Cd2 S1 Se1 (R3m, no. 160), +1.5% equibiaxial strain in (0001) by DFT-PBE → lattice strain Δd/d0 of the (0001) planes -1.224 %
BaSrZrSnO6 (P42/mmc) by HSE06@PBE → calculated band-gap energy 5.4 eV
Al3 C6 Nb4 (P6₃/mmc, no. 194) by DFT-PBEsol → E_f -0.4 eV/atom
Ba1 Cu2 Se2 (I4/mmm, no. 139) by DFT (LDA) → stiffness matrix element C33 114.4 GPa, stiffness matrix element C44 26.91 GPa, ν_VRH 0.321, longitudinal wave velocity of the polycrystalline aggregate 4.059 km/s, transverse wave speed cT in a polycrystalline solid 2.084 km/s, Debye temperature ΘD from the average sound velocity 254.8 K
zinc-blende ZnO by DFT (LDA) → calculated band-gap energy 0.6 eV; vs lab value: band gap 3.27 eV (zinc blende)
Al2 Ga1 In3 N6 (P3m1, no. 156), +1% equibiaxial strain in (10-10) by PET-OMat-S (machine-learned potential) → mean atomic volume 14 Å^3/atom
caesium lithium tungstate (CsLiWO₄) (I-4, no. 82) by DFT (r2SCAN) → mean atomic volume 21 Å^3/atom
24R-SiC (R3m), +2.4% biaxial strain in the (10-10) plane by DFT-PBE → lattice strain Δd/d0 of the (10-10) planes -0.716 %
PdNiGeSi (Pm) by DFT (r2SCAN) → shortest bond length from Pd to its first coordination sphere 2.382 Å, maximum distance from Pd to its first-shell neighbors 2.958 Å
As2 Ga3 In3 N4 (P3m1, no. 156) by PET-MAD-S 1.6 (machine-learned potential) → lowest optical-branch frequency at the BZ center (negative for an imaginary mode) 34.64 cm⁻¹
InGa (Pm-3m) by DFT-PBEsol → mean atomic volume 22 Å^3/atom
InGa4AlN6 (R3) by DFT-PBEsol → E_f -0.6 eV/atom
RuCo4Si10 (R-3m), +3% uniaxial strain along [0001] by DFT (LDA) → DOS within ~0.4 eV of EF 0.369 states/eV per atom
molybdenum(IV) sulfide (MoS₂), nanosheet, biaxially strained in plane by -2.4% by PET-MAD-S 1.6 (machine-learned potential) → ΔE vs. the undeformed cell 20.17 meV/atom, mean in-plane 2D stress (positive = tensile) -4.593 N/m
Na1 O2 S1 Ta1 (P4/mmm, no. 123) by DFT (LDA) → mean atomic volume 15 Å^3/atom
Ge5 Si3 (P3m1, no. 156), +1.5% equibiaxial strain in (0001) by PET-MAD-S 1.6 (machine-learned potential) → lowest optical-branch frequency at the BZ center (negative for an imaginary mode) 58.38 cm⁻¹
Ba1 O6 Pb1 Ru2 (I-42m, no. 121) by DFT-PBEsol → calculated density 8.597 g/cm3, ⟨dNN⟩ 2.119 Å, length of lattice vector a 5.582 Å, cell length c 7.968 Å, mean distance between the barium site and the 8 closest atoms 2.739 Å
tetragonal calcium titanium oxide (I4/mcm, no. 140), -1% [110] uniaxial strain by rigid-ion Morse (force field) → mean atomic volume 11 Å^3/atom; vs lab value: unstrained CaTiO3 (I4/mcm): volume 11.76 Å³/atom (298 K, diffraction)
Hf1 Mo1 Se3 Te1 (P3m1, no. 156) by SCAN → DOS within ~0.2 eV of EF 0.319 states/eV per atom
perovskite sodium trifluorozincate by HSE06@PBE → calculated band-gap energy 6.4 eV
AgVO3 (Fd-3m), on the lattice of AgSbO3 by DFT-PBE → ⟨dNN⟩ 2.096 Å, mean distance between the vanadium site and the 6 closest atoms 1.939 Å
N6 Nb5 Ta1 (P-6m2, no. 187) by MACE-MPA-0 (machine-learned potential) → E_f -1.1 eV/atom
O8 Ru3 W1 (R-3, no. 148), +1.6% equibiaxial strain in (0001) by DFT-PBEsol → DOS within ~0.4 eV of EF 0.644 states/eV per atom, ΔE vs. the undeformed cell 6.843 meV/atom, ⟨σ∥⟩ (tension positive) 7.134 GPa
Ge4 S2 Se1 Te1 (Cm, no. 8), -1.5% [001] uniaxial strain by DFT-PBEsol → mean atomic volume 22 Å^3/atom